compound; symmetry; system; observed; method; result
HfSn3O8; P2/m; on the lattice of HfTi3O8; -; DFT-PBE; "mean nearest-neighbor separation 2.019 angstrom; average distance from the Sn site to its 6 nearest neighbors 2.019 angstrom"
trigonal WReSe₃Te; #156; -; -; rev-vdW-DF2; B0 44 GPa
rhombohedral Sc₂FeAl₃; #166; -; -; optB88-vdW; "DOS near EF (about ±0.2 eV) 0.911 states/eV per atom; near-EF spin polarization -19.01 %; maximum atom-resolved spin moment 1.788 μB"
tetragonal Pb₂TiSnO₆; #107; -; -; DFT-PBEsol; V/N 12.9 Å³/atom
trigonal W₂SeTe₃; #156; (0001) biaxial strain, ε = -1.6%; -; HSE06@PBE; theoretical smallest valence-to-conduction band gap at the same k-point 1.603 eV
orthorhombic PtFe₂O₄; #74; -; -; PBE+U; maximum atom-resolved spin moment 3.720 μB
B1 AlN; -; at 10 gigapascals; AlN (F-43m): smallest direct gap 5.93 eV (film, spectroscopic ellipsometry); LDA (VWN); theoretical smallest valence-to-conduction band gap at the same k-point 6.151 eV
B1 CsCl; -; -; volume 43.24 Å³/atom (diffraction); DFT-PBE; V/N 44.2 Å³/atom